When N2 Ta1 Ti1 Zr2 in Amm2, no. 38 is calculated with SCAN, the DOS within ~0.2 eV of EF is 0.425 states/eV per atom. We ran TM on Co3Pd2Pt3 in P3m1 and found that its DOS within ~0.2 eV of EF is 1.002 states/eV per atom, its spin polarisation in the vicinity of the Fermi level is -59.75 % and its max. atomic spin moment ms is 2.040 μ_B. We ran DFT-PBEsol on Fe1 Mo1 V6 in P4/mmm, no. 123 and found that its DOS within ~0.2 eV of EF is 0.989 states/eV per atom. We ran DFT-HSE06 on Al1 Ba1 in P-1, no. 2 and found that its DOS within ~0.2 eV of EF is 0.490 states/eV per atom. Measurements on CuFeO2 (R-3m) find an ordered moment of 4.4 μB (for Fe, by neutron diffraction). When delafossite CuFeO2 is calculated with vdW-DF-C09, the DOS within ~0.2 eV of EF is 0.902 states/eV per atom, the average Fermi velocity is 1.719 10⁵ m/s, the spin polarisation in the vicinity of the Fermi level is -23.11 % and the max. atomic spin moment ms is 3.705 μ_B. We ran r2SCAN-L on Hf1 Pt2 Se5 Te1 in P3m1, no. 156 (on the lattice of VPt2Se5Te) and found that its DOS within ~0.2 eV of EF is 0.132 states/eV per atom. When Ca2Au2Cu3 in C2/m (-2.4% uniaxial strain along [001]) is calculated with DFT-r2SCAN, the DOS within ~0.2 eV of EF is 0.304 states/eV per atom, the strain energy per atom is 2.552 meV/atom and the uniaxial stress σ (positive in tension) is -1.740 GPa. We ran DFT (LDA) on Fe1 Mn3 Ni3 in R3m, no. 160 (-0.8% uniaxial strain along [0001]) and found that its DOS within ~0.2 eV of EF is 1.497 states/eV per atom. When Al1 Sc6 Sn1 in P4/mmm, no. 123 (+4.5% shear strain between [001] and [100]) is calculated with DFT (LDA), the DOS within ~0.2 eV of EF is 1.689 states/eV per atom. When Cr2 Hf1 N4 V1 in R3m, no. 160 is calculated with r2SCAN-L (remark: doubtful), the DOS within ~0.2 eV of EF is 0.443 states/eV per atom, the spin polarisation in the vicinity of the Fermi level is -38.59 % and the max. atomic spin moment ms is 2.496 μ_B. We ran DFT (LDA) on Re1 Sn1 Te4 in C2/m, no. 12 and found that its DOS within ~0.2 eV of EF is 0.841 states/eV per atom, its spin polarisation in the vicinity of the Fermi level is -4.10 % and its max. atomic spin moment ms is 0.448 μ_B. When C1 N2 Ta3 W1 in Imm2, no. 44 is calculated with WC, the DOS within ~0.2 eV of EF is 0.315 states/eV per atom. When LiScHfCoCu2Al3 in Pm is calculated with DFT-PBEsol, the DOS within ~0.2 eV of EF is 0.613 states/eV per atom, the GH is 43.42 GPa, the Young's modulus (Voigt–Reuss–Hill average) is 114.2 GPa, the Poisson's ratio (Voigt–Reuss–Hill average) is 0.315, the polycrystalline longitudinal sound velocity is 5.113 km/s and the aggregate shear-wave velocity VS is 2.659 km/s. We ran DFT-PBEsol on NbW7 in P4/mmm (+2.4% uniaxial strain along [110]) and found that its DOS within ~0.2 eV of EF is 0.380 states/eV per atom, its strain energy per atom is 11.56 meV/atom and its uniaxial stress σ (positive in tension) is 9.539 GPa. We ran DFT-HSE06 on Co1 Gd1 Pb5 in P4/mmm, no. 123 (+2% biaxial strain in the (001) plane) and found that its DOS within ~0.2 eV of EF is 0.463 states/eV per atom, its spin polarisation in the vicinity of the Fermi level is -8.78 %, its max. atomic spin moment ms is 7.195 μ_B, its strain energy per atom is 3.777 meV/atom and its average of the two in-plane principal stresses (tension taken as positive) is 0.893 GPa. We ran DFT-PBEsol on C1 Mo2 P2 Sr2 in C2/m, no. 12 (+2% biaxial strain in the (100) plane) and found that its DOS within ~0.2 eV of EF is 0.695 states/eV per atom, its strain energy per atom is 5.497 meV/atom and its average of the two in-plane principal stresses (tension taken as positive) is 2.242 GPa.